First-principles data

PBEsol run on cubic Cr3Ge (No. 221), -0.75% (111) biaxial strain finished: volume = 11.7 Å³/atom
PBEsol run on monoclinic Al3GaSb2As2 (No. 6), ε = +2% along [010], all other strain components zero (remark: without LO-TO splitting) finished: highest zone-center phonon = 342 cm-1
PBE run on monoclinic InZn2AgSe4 (No. 8) finished: volume = 26.2 Å³/atom
PBE run on MgCd3Zn2S6 (P3m1), +1.5% uniaxial strain along [1-100] finished: lattice constant a = 4.077 Å, lattice constant c = 19.88 Å, density = 4.018 g/cm³, mean distance to the nearest neighbour = 2.453 Å, shortest distance from Mg to its first shell of neighbours = 2.459 Å, longest distance from Mg to its first shell of neighbours = 2.474 Å
PET-OMAD-S (machine-learned potential) run on LuIn3 (Pm-3m) finished: bulk modulus = 63 GPa
PET-MAD-S 1.6 (machine-learned potential) run on PtGe2 (Pnnm), +2% biaxial strain in the (001) plane finished: volume = 18.0 Å³/atom [measured: unstrained PtGe2 (Pnnm): volume = 17.39 Å³/atom (diffraction)]
rSCAN run on orthorhombic NbVS4 (No. 65) finished: density of states within about 0.2 eV of the Fermi level = 0.630 states/eV per atom
TPSS run on monoclinic Cd2YKCl8 (No. 8) finished: calculated band gap = 3.44 eV
PET-OMat-S (machine-learned potential) run on trigonal Ni8NbTa3 (No. 156) finished: volume = 12.9 Å³/atom
PBEsol run on tetragonal Ni6PtFe (No. 123) finished: lattice constant a = 3.551 Å, lattice constant c = 7.062 Å, density = 11.25 g/cm³, mean distance to the nearest neighbour = 2.465 Å, shortest distance from Ni to its first shell of neighbours = 2.450 Å, longest distance from Ni to its first shell of neighbours = 2.559 Å
PBEsol run on monoclinic MoZr3C4 (No. 12), ε_[001] = +1.5%, uniaxial finished: density of states within about 0.2 eV of the Fermi level = 0.354 states/eV per atom, energy relative to the unstrained cell = 3.418 meV/atom, uniaxial stress, positive in tension = 6.209 GPa
r2SCAN run on rhombohedral AlMg4Sb (No. 166) (remark: doubtful) finished: density of states within about 0.2 eV of the Fermi level = 0.195 states/eV per atom
r2SCAN+D3(BJ) run on SiS2-type beryllium chloride, +2.4% (001) biaxial strain finished: volume = 22.9 Å³/atom [measured: unstrained BeCl2 (Ibam): volume = 22.58 Å³/atom (diffraction)]
PET-OMAD-S+D3(BJ) (machine-learned potential) run on tetragonal InSc2YN4 (No. 119), -0.75% (001) biaxial strain finished: volume = 11.9 Å³/atom
PBE run on orthorhombic barium indium niobate (Ba2InNbO6) (No. 38) finished: electron effective mass = 2.43 m_e
PBEsol run on hexagonal Nb4C3Hf (No. 194) finished: formation energy = -0.54 eV/atom
PET-OMAD-S (machine-learned potential) run on CdZn2Te3 (P3m1) finished: bulk modulus = 45 GPa
HSE06@PBE run on GeTe, sheet finished: electron affinity = 3.23 eV
PET-OMat-S (machine-learned potential) run on monoclinic InSc2Y3N6 (No. 8) finished: shear modulus (Hill average) = 107.4 GPa, Young's modulus (Hill average) = 264.8 GPa
PBE run on tetragonal Sn2LaKO6 (No. 123), at 5 GPa finished: change in volume = -3.201 %
rSCAN run on akimotoite (magnesium metasilicate), at 2.5 GPa finished: electron effective mass = 0.41 m_e
MACE-MPA-0 (machine-learned potential) run on monoclinic Ni2Co5Fe7 (No. 10) finished: shear modulus (Hill average) = 82.96 GPa, Young's modulus (Hill average) = 217.9 GPa
PBEsol run on tetragonal TiGe (No. 129), keeping the TiCu lattice finished: density of states at the Fermi level = 1.022 states/eV per atom, mean Fermi velocity = 3.564 10⁵ m/s
PBE run on rock-salt indium arsenide (No. 225) finished: bulk modulus = 61 GPa [measured: bulk modulus = 40.6 GPa (rock-salt, high-pressure phase, extrapolated to zero pressure, EDXD)]
PBEsol run on tetragonal Ag2K2SeTe (No. 99) finished: elastic constant C33 = 44.17 GPa, elastic constant C44 = 11.09 GPa, Poisson's ratio (Hill average) = 0.297, longitudinal speed of sound in a polycrystal = 3.035 km/s, transverse speed of sound in a polycrystal = 1.631 km/s, elastic Debye temperature = 180.6 K
PBE run on BaLaTi2O6 (Fm-3m) finished: density of states within about 0.2 eV of the Fermi level = 0.250 states/eV per atom
r2SCAN run on trigonal Mo3NbC2N2 (No. 156) finished: density of states within about 0.2 eV of the Fermi level = 0.308 states/eV per atom
PBEsol run on rhombohedral Sn2NiPtHf2 (No. 160), +0.75% (0001) biaxial strain finished: energy relative to the unstrained cell = 1.802 meV/atom, mean in-plane stress, positive in tension = 2.008 GPa
PBE run on Ni3Al4 (C2/m), -0.5% uniaxial strain along [001] finished: density of states within about 0.2 eV of the Fermi level = 0.507 states/eV per atom, energy relative to the unstrained cell = 0.047 meV/atom, uniaxial stress, positive in tension = -0.214 GPa
MACE-MPA-0 (machine-learned potential) run on face-centered cubic Pm finished: shear modulus (Hill average) = 21.61 GPa, Young's modulus (Hill average) = 53.08 GPa, elastic constant C11 = 50.43 GPa, elastic constant C12 = 23.58 GPa, elastic constant C44 = 29.74 GPa, Poisson's ratio (Hill average) = 0.228
PBEsol run on hexagonal V4C2AsCl (No. 187) finished: volume = 11.7 Å³/atom
r2SCAN run on rhombohedral Sn2AuIrZr2 (No. 160) finished: calculated smallest direct gap = 1.625 eV